{"compound": "FePd4Ni4", "space_group": "I4/mmm", "system": "-1.5% biaxial strain in the (110) plane", "method": "BEEF-vdW", "density of states within about 0.2 eV of the Fermi level [states/eV per atom]": 1.021, "spin polarisation near the Fermi level [%]": -71.71, "largest spin moment on one atom [μB]": 3.133}
{"compound": "LaBi2O4Cl", "space_group": "P4/mmm", "system": "-0.5% biaxial strain in the (001) plane", "method": "HISS", "calculated band gap [eV]": 2.69, "measured": "unstrained LaBi2O4Cl (P21/c): band gap = 2.79 eV (powder, optical absorption edge)"}
{"compound": "tetragonal InSc2CSn", "space_group": "P4/mmm, #123", "method": "GGA-PBEsol", "calculated band gap [eV]": 0.00}
{"compound": "cubic Laves phase Cr2Ti", "system": "-1.2% [111] uniaxial strain", "method": "r²SCAN", "lattice constant a [Å]": 6.799, "density [g/cm³]": 6.419, "mean distance to the nearest neighbour [Å]": 2.527, "shortest distance from Cr to its first shell of neighbours [Å]": 2.391, "longest distance from Cr to its first shell of neighbours [Å]": 2.417, "mean transverse strain [%]": 0.405, "measured": "unstrained Cr2Ti (α, C15, MgCu2 type, Fd-3m): a = 6.944 Å (Ti-rich side of homogeneity range)"}
{"compound": "RaAgSF", "space_group": "P4/nmm", "method": "HSE", "calculated smallest direct gap [eV]": 2.280, "hole mass (harmonic mean over directions) [m_e]": 0.799}
{"compound": "SnBrI", "space_group": "Pnma", "system": "+1% biaxial strain in the (001) plane", "method": "GW (G0W0@HSE06)", "calculated smallest direct gap [eV]": 3.657}
{"compound": "rhombohedral Al2Au2Li2Sr", "space_group": "R-3m, #166", "method": "PET-OMat-S (machine-learned potential)", "elastic constant C44 [GPa]": 6.26, "Poisson's ratio (Hill average)": 0.364, "longitudinal speed of sound in a polycrystal [km/s]": 3.076, "transverse speed of sound in a polycrystal [km/s]": 1.423, "elastic Debye temperature [K]": 172.4}
{"compound": "trigonal ordered MoS0.5Se1.5", "space_group": "P3m1, #156", "system": "biaxially strained by +1.5% in the (0001) plane", "method": "GW (G0W0@PBE)", "calculated band gap [eV]": 0.90}